LaSbS₂Br₂ in P2₁/c | PBE | V/N: 31 A^3/atom [experimental value: volume = 28.48 Å³/atom (diffraction)]